DFT results

Compound  Space group  System  Theory  ΔH_f [eV atom⁻¹]  measured
monoclinic F2 Hg7 O6  C2, no. 5  -  r2SCAN+D4  -0.65  -
tetragonal Fe1 Mn4 Pd3  I4/mmm, no. 139  -  DFT (r2SCAN)  -0.31  -
orthorhombic La2CoO4  -  -  r2SCAN+U+rVV10  -3.04  -
YTiGe  I4/mmm  -  DFT (r2SCAN)  -0.81  -
orthorhombic Ca1 Mn2 O4  Cmcm, no. 63  -  r2SCAN+U+rVV10  -2.44  -
rhombohedral Mn3 Ni6 S4 Se4  R3m, no. 160  spin-restricted  DFT (PBE)  -0.36  -
Na2PdH3  Immm  no spin  hybrid DFT (HSE06)  -0.30  -
orthorhombic Al4 Ni1 Y1  Cmcm, no. 63  -  DFT (PBE)  -0.56  formation enthalpy -327 kJ/mol (high-temperature direct synthesis calorimetry)
trigonal Cs2 Mg1 Sn1  P3121, no. 152  -  DFT (r2SCAN)  -0.17  -
wurtzite magnesium telluride  -  -  HSEsol  -1.02  formation enthalpy -208 kJ/mol (wurtzite (B4), 298 K)
tetragonal N6 O1 Sn3 Zn4  I-4m2, no. 119  -  DFT (r2SCAN)  -0.30  -
monoclinic F5 Fe1 Ni1  C2/m, no. 12  -  DFT (r2SCAN)  -2.40  -
monoclinic Au1 Cl4 Pd1 Rb1  P21/c, no. 14  -  DFT (r2SCAN)  -1.00  -
KAgFeTe2  I-4m2  -  r2SCAN+rVV10  -0.42  -
CsCl-type caesium auride  -  -  HSEsol  -0.17  -
orthorhombic Cs1 F4 Ti1  Pmna, no. 53  -  r2SCAN+U  -3.55  -